Formula  Space group  System  Method  Remark  Result  measured
BaTiO$_3$  Amm2, no. 38  -  WC  -  effective mass of electrons 0.82 m0  BaTiO3 (P4mm): electron mass 6.5 m_e (n-type)
ordered Mg$_{0.25}$Cd$_{0.75}$S$_{0.5}$Se$_{0.5}$  Cm, no. 8  under biaxial strain of -3% in the (001) plane, other dimensions fixed  DFT-PBEsol  -  direction-averaged hole mass m$_h$ (harmonic mean) 0.275 m0; strain energy 19.86 meV per atom; average in-plane stress (tensile positive) -4.096 GPa  -
HfCo4Al8  I4/mmm  +3% biaxial strain in the (110) plane  DFT-PBEsol  -  volume 14.0 Å^3/atom  -
GeSi4C5  R3m  -  PW91  -  effective mass of electrons 0.38 m0  -
Li4Fe3O6  P1  -  PBE+U  -  volume 10.6 Å^3/atom  -
AlNO$_4$  P3$_2$21, no. 154  -  DFT-PBEsol  -  lowest zone-centre optic mode frequency (negative when imaginary) 87.69 1/cm; average high-frequency dielectric constant 3.003; zero-frequency electronic refractive index (directional average) 1.733; double refraction (n$_e$ − n$_o$) 0.029  -
AlN  P-6m2  -  r²SCAN+rVV10  without LO-TO splitting  maximum zone-center phonon frequency (no LO-TO splitting) 872 1/cm  AlN (F-43m): highest zone-centre phonon 646 cm⁻¹ (film, infrared spectroscopic ellipsometry)
BiSbSe$_3$  Cm, no. 8  -  PBE+D3(BJ)  -  volume 27.3 Å^3/atom  -
InGaAl2O6  R3  R3 order with 75% unlike pairs  DFT-r2SCAN  -  relative energy vs. the R3 ordering with 25% heteroatomic pairs 17.34 meV per atom  -
Zr2Rh  I4/mcm  -  DFT-r2SCAN  -  lowest zone-centre optic mode frequency (negative when imaginary) 82.76 1/cm  -
Cs$_3$NbO$_8$  I$\bar{4}$2m, no. 121  -  MACE-MPA-0 (machine-learned potential)  without LO-TO splitting  maximum zone-center phonon frequency (no LO-TO splitting) 818 1/cm  highest zone-centre phonon 835 cm⁻¹ (powder, room-temperature Raman)
Sb  P6$_3$/mmc, no. 194  -  PET-OMAD-S (machine-learned potential)  doubtful: it includes the strain energy of another functional's geometry  E − E(R$\bar{3}$m) 217.5 meV per atom  -